Simulation summary

Fe2Ga [Cmmm] by GGA-PBEsol -> DOS within ~0.4 eV of E_F 0.860 states/eV per atom, largest local magnetic moment (spin contribution) 1.952 μ_B
antimony(III) telluride, ultrathin sheet, biaxial in-plane strain ε = -1% by GGA-PBE -> calculated band gap 0.8 eV
ordered Ga0.5Al0.5N [P3m1], under biaxial strain of +0.8% in the (0001) plane by revPBE+D3(BJ) -> m_e* 0.25 m_0
Cd6SSe2Te3 [C2] by LAK (remark: doubtful: it includes the strain energy of another functional's geometry) -> formation energy from the elements -0.5 eV/atom
SnPb3Se2Te2 [Pm] by rVV10 -> formation energy from the elements -0.4 eV/atom
Zn2SnSiO6 [R3] by mBJ -> m_e* 0.36 m_0
Zr3Mn3Bi2 [R32], spin-unpolarized by GGA-PBE -> mean atomic volume 18 Å3/atom
ScTaS2 [P-3m1] by SevenNet-l3i5 (machine-learned potential) -> bulk modulus 127 GPa
wurtzite indium(III) antimonide, Cmc21 symmetry before relaxation by GGA-PBE -> mean atomic volume 37 Å3/atom; vs measured: InSb (F-43m): volume = 33.85 Å³/atom (diffraction)
Mg3SeTe2 [Imm2] by TPSS -> directional harmonic mean hole mass ⟨1/m_h*⟩⁻¹ 0.780 m_0
ZrPtSi [Pnma], under biaxial strain of +1.5% in the (001) plane by PET-OMAD-S (machine-learned potential) -> E(ε) − E(0) 6.922 meV atom⁻¹, average in-plane normal stress (+ tensile, − compressive) 4.487 GPa
lanthanum bismuthide [Fm-3m], constrained to the LaSb lattice by GGA-PBEsol -> bulk modulus 66 GPa; vs measured: LaBi (rock salt (B1), Fm-3m): bulk modulus = 52 GPa (powder, high-pressure synchrotron XRD)
ZrMoPI [Pmm2] by PBE+D3(BJ) -> formation energy from the elements -0.5 eV/atom
LaNiHgSi [Cmmm] by PW91 -> DOS within ~0.2 eV of E_F 0.680 states/eV per atom
NbHf3Se2Te6 [P3m1] by vdW-DF2 (remark: doubtful: it includes the strain energy of another functional's geometry) -> formation energy from the elements -0.6 eV/atom
melilite-type Ba2CoSi2O7, in the ferromagnetic phase by r2SCAN0 -> magnetic moment 0.2 Bohr magnetons per atom
Ga2AlAs3 [Imm2], -1% biaxial strain in the (001) plane by GGA-PBEsol -> maximum first-shell Al–neighbour separation r_max 2.451 Å, out-of-plane strain ε_⊥ for the (001) orientation 0.936 %
beta-cristobalite-type GeO2 [I-42d] by r2SCANh -> calculated band gap 5.4 eV; vs measured: GeO2 (amorphous): optical gap = 5.6 eV (absorption edge, fused glass)
ordered AlP0.25As0.75 [Pmm2] by GGA-PBEsol -> min. optical phonon freq. at Γ (imag. as negative) 84.53 1/cm
RbAu4In6 [P-6m2] by GGA-PBEsol -> DOS within ~0.4 eV of E_F 0.327 states/eV per atom
PbCdTe2 [R-3m], under biaxial strain of -1.5% in the (0001) plane by PET-OMat-S (machine-learned potential) -> E(ε) − E(0) 2.483 meV atom⁻¹, average in-plane normal stress (+ tensile, − compressive) -0.830 GPa
GaAl5P6 [Cm] by optB88-vdW -> directional harmonic mean hole mass ⟨1/m_h*⟩⁻¹ 0.328 m_0
HfTi3Si4 [Pmmm], -1% biaxial strain in the (010) plane by GGA-PBEsol -> mean atomic volume 15 Å3/atom
HfNb3Al2C2 [P3m1] by GGA-PBE -> mean atomic volume 15 Å3/atom